crystal	symmetry	case	method	remark	result	experiment
LiGeP	R3m	-	DFT (PBEsol)	-	bulk modulus 44 GPa	-
monoclinic Sn$_{3}$In$_{3}$Pd$_{4}$	P2/c	-	DFT (r2SCAN)	-	calculated band gap 0.00 eV	-
tetragonal CuAsSe$_{4}$	I4$_{1}$md	-	MS-B86bl	doubtful: it includes the strain energy of another functional's geometry	energy relative to the C2/m structure 151.0 meV/atom	-
tetragonal BiYBa	I4/mmm	-	HSE12s	-	density of states within about 0.2 eV of the Fermi level 0.985 states/eV per atom	-
tetragonal carbon ditelluride	P4$_{2}$/mnm	-	HSE06+D3	-	calculated band gap 1.89 eV	-
monoclinic FeLa$_{2}$MgO$_{6}$	C2/m	at 4 GPa	DFT (r2SCAN)	doubtful: the cells may be in different spin or electronic states, so their differences needn't come from the stated change	longest distance from Fe to its first shell of neighbours 1.894 Å; change in volume -2.002 %	-
YPd2Ge2	I4/mmm	-	AM05	-	density of states within about 0.2 eV of the Fermi level 0.508 states/eV per atom	-
rhombohedral fluorine	R$\bar{3}$m	at 6 GPa	rVV10	doubtful: two programs disagree under rVV10	calculated smallest direct gap 1.551 eV	-
orthorhombic Mn$_{2}$Pd$_{3}$Fe$_{3}$	Pmmm	-	DFT-LDA	not the ground state	density of states within about 0.2 eV of the Fermi level 1.229 states/eV per atom; spin polarisation near the Fermi level -41.16 %; largest spin moment on one atom 3.180 μB	-
cubic Mn$_{4}$C	Pm$\bar{3}$m	-	r2SCAN+rVV10	-	net magnetic moment 2.44 μB per atom	-
In3Al5P6As2	R3m	-	PET-OMAD-S (machine-learned potential)	without LO-TO splitting	highest zone-center phonon frequency 440 cm⁻¹	-
rock salt erbium phosphide	-	-	DFT (PBEsol)	not the ground state	lattice constant a 5.555 Å; density 7.681 g/cm³; mean distance to the nearest neighbour 2.777 Å; shortest distance from Er to its first shell of neighbours 2.777 Å; longest distance from Er to its first shell of neighbours 2.777 Å	a = 5.595 Å, density 7.472 g/cm³ (X-ray)
Fe10SnPb	C2/m	-	PBEsol+DMFT	-	largest lasting moment of a d shell in the paramagnet 2.417 μB; largest instantaneous moment of a d shell 2.662 μB	-
CsCl-type ruthenium aluminide	-	+3% shear strain between [001] and [110]	PBEsol+DMFT	-	largest lasting moment of a d shell in the paramagnet 0.145 μB; largest instantaneous moment of a d shell 1.407 μB; mass enhancement of the quasiparticles 1.208	-
tetragonal Mn$_{2}$YbGe$_{2}$	I4/mmm	-	MACE-MPA-0 (machine-learned potential)	not the ground state	volume 16.9 Å³ per atom	volume 17.89 Å³/atom (diffraction)
rhombohedral GaIrRuCr	R3m	-1% uniaxial strain along [1-100]	DFT (PBEsol)	doubtful: the average over energy may be far from the value at the Fermi level itself, and can even change the other way	density of states within about 0.4 eV of the Fermi level 0.522 states/eV per atom	-
Cs2NaLi2Br5	P1	-3% uniaxial strain along [100]	DFT (PBEsol)	-	mean electron effective mass 0.36 electron masses	-
C12H12N2Te2	P-1	-	rVV10	-	mean electron effective mass 0.99 electron masses	-
triclinic C$_{4}$H$_{20}$B$_{4}$Cl$_{2}$N$_{2}$O$_{6}$	P$\bar{1}$	at 2 GPa	HSE06+D3	-	calculated smallest direct gap 5.368 eV	-
tetragonal diplatinum silicide	-	+3.6% biaxial strain in the (100) plane	WC	-	volume 15.8 Å³ per atom	unstrained Pt2Si (I4/mmm): volume 15.49 Å³/atom (diffraction)
RhLiZnGa	Pm	+1.5% uniaxial strain along [001]	DFT (r2SCAN)	-	calculated band gap 0.00 eV	-
orthorhombic NbTi	Pmmn	-	DFT-LDA	-	density of states within about 0.2 eV of the Fermi level 1.713 states/eV per atom	-
IrPTe	P21/c	-	DFT (r2SCAN)	-	volume 19.3 Å³ per atom	-
orthorhombic Co$_{6}$TaHf$_{2}$Sc$_{3}$	Cmmm	-	DFT (PBEsol)	-	formation energy -0.35 eV per atom	-